We ran BEEF-vdW on AgP2VS6 (P2/c) and found that its net magnetic moment μ is 0.20 Bohr magnetons per atom.
We ran DFT-r2SCAN on TiTaCu5Pt (Pmm2, no. 25) ((001) plane strained biaxially by -3.6%) and found that its DOS within ~0.2 eV of EF is 0.638 states/eV per atom and its avg. in-plane stress (+ = tension) is -9.309 GPa.
We ran LAK on LaRuC2 (Cmcm, no. 63) and found that its DOS within ~0.2 eV of EF is 0.494 states/eV per atom.
We ran HSE03 on LiCu3ZrTe4 (P-43m, no. 215) and found that its theoretical smallest direct gap is 2.494 eV and its median of the energy distribution of optical transitions is 4.865 eV.
When TaCu5 (P-62m, no. 189) (under uniaxial strain of +2% in the [0001] direction) is calculated with ADP (force field) (remark: doubtful: it relaxed to a cell whose proportions differ from the given one's by over 8%), the E_strain is 2.186 meV per atom and the axial stress under uniaxial loading (tensile positive) is 2.403 GPa.
When La4Cd4SiGe3 (C2) is calculated with DFT-PBEsol (remark: without LO-TO splitting), the top zone-centre optical mode is 342 cm^-1.
We ran DFT-PBEsol on EuCo4P3 (P4/mmm) (-2% biaxial strain in the (001) plane) and found that its strain perpendicular to the (001) plane is 2.718 %.
When CoNiC2 (Amm2, no. 38) (with the lattice vectors of CoNiB2) is calculated with DFT-r2SCAN, the DOS within ~0.2 eV of EF is 0.621 states/eV per atom and the mean Fermi velocity ⟨vF⟩ is 2.766 10⁵ m/s.
We ran SevenNet-l3i5 (machine-learned potential) on FePt6Ni (P4/mmm, no. 123) ((001) plane strained biaxially by +2%) and found that its E_strain is 8.259 meV per atom and its avg. in-plane stress (+ = tension) is 4.268 GPa.
When Sr2Au2Bi (Immm, no. 71) is calculated with MACE-MPA-0 (machine-learned potential) (remark: doubtful: it relaxed to a cell whose proportions differ from the given one's by over 8%; without LO-TO splitting), the top zone-centre optical mode is 117 cm^-1.
We ran DFT-r2SCAN on body-centered cubic Rh and found that its mass per unit volume is 11.96 g/cc, its mean nearest-neighbour distance is 2.648 angstrom, its a-axis lattice constant is 3.058 angstrom and its smallest separation between any rhodium atom and another atom is 2.648 angstrom. In experiments on Rh (fcc, Fm-3m), the density is 12420 kg/m³.
We ran DFT-r2SCAN on SnSi4C (Imm2, no. 44) ((001) plane strained biaxially by -2.4%) and found that its atomic volume is 18.0 Å³ per atom.
We ran PET-OMAD-S (machine-learned potential) on Pb2Zn3S5 (R3m, no. 160) and found that its atomic volume is 24.1 Å³ per atom.
When InGaS3 (P61) (-4.5% uniaxial strain along [0001]) is calculated with PET-OMat-S (machine-learned potential), the E_strain is 7.065 meV per atom and the axial stress under uniaxial loading (tensile positive) is -2.057 GPa.
When α-UH2O4 ((100) plane strained biaxially by +2%) is calculated with DFT-HSE06 (remark: doubtful), the electron band mass is 4.01 mₑ.
We ran DFT-r2SCAN on Ca6Ga2O (Fm-3m, no. 225) and found that its atomic volume is 25.7 Å³ per atom.
When BeZn6Te7 (R3) is calculated with PET-OMAD-S (machine-learned potential) (remark: without LO-TO splitting), the top zone-centre optical mode is 438 cm^-1.
When CoPtIr2Si5 (P3m1) is calculated with OFR2, the DOS within ~0.2 eV of EF is 0.440 states/eV per atom.
We ran DFT-PBEsol on Ta4Co3 (P6/mmm, no. 191) and found that its DOS within ~0.2 eV of EF is 0.935 states/eV per atom.
When SrInAlSe4 (P4/nbm, no. 125) is calculated with MACE-MPA-0 (machine-learned potential), the bulk modulus B0 is 28 GPa.
When β-CuCNS (P63mc, no. 186) is calculated with WC, the atomic volume is 16.6 Å³ per atom. Measurements on CuCNS (Pbca) find a volume of 16.53 Å³/atom (diffraction).
We ran DFT-HSE06 on TaPtSi (Pnma, no. 62) (remark: doubtful: it includes the strain energy of another functional's geometry) and found that its formation energy is -0.85 eV atom⁻¹.
When Sc2Ge2O5 (P-3m1, no. 164) is calculated with rev-vdW-DF2 (remark: without LO-TO splitting), the top zone-centre optical mode is 528 cm^-1.
When Pb3MgS4 (Cmmm, no. 65) is calculated with DFT-HSE06, the theoretical smallest direct gap is 0.783 eV and the median of the energy distribution of optical transitions is 4.260 eV.
We ran PET-OMat-S (machine-learned potential) on Zr2TiRh3 (Immm, no. 71) ([001] axis strained by +4.5%, remaining dimensions unchanged) and found that its E_strain is 23.64 meV per atom and its axial stress under uniaxial loading (tensile positive) is 9.180 GPa.
We ran PET-OMat-S (machine-learned potential) on CoIn3Ni4 (P4/mmm, no. 123) and found that its bulk modulus B0 is 126 GPa.
We ran DFT-HSE06 on Nb7Mo (P4/mmm, no. 123) ((110) plane strained biaxially by +0.75%) and found that its atomic volume is 17.5 Å³ per atom.
We ran EAM (force field) on CoAg5 (P4/mmm) and found that its atomic volume is 16.2 Å³ per atom.
We ran rVV10 on Hf5PbSe8 (C2/m) and found that its DOS within ~0.4 eV of EF is 0.486 states/eV per atom.
When Pd8Ni3Pt (P1, no. 1) is calculated with DFT-PBEsol, the a-axis lattice constant is 5.218 angstrom, the lattice constant b is 5.394 angstrom, the lattice constant c is 6.879 angstrom, the mass per unit volume is 12.30 g/cc, the mean nearest-neighbour distance is 2.597 angstrom and the minimum distance from Pt to its nearest neighbors is 2.576 angstrom.
We ran DFT-r2SCAN on Hf2Zr3N4 (P-3m1, no. 164) ((0001) plane strained biaxially by +3%) (remark: doubtful: the average over energy may be far from the value at the Fermi level itself, and can even change the other way) and found that its DOS within ~0.2 eV of EF is 0.437 states/eV per atom.
When BP (P63/mmc) (-1.5% biaxial strain in the (0001) plane) is calculated with rev-vdW-DF2, the atomic volume is 16.7 Å³ per atom. In the lab, unstrained BP (F-43m) shows a volume of 11.77 Å³/atom (diffraction).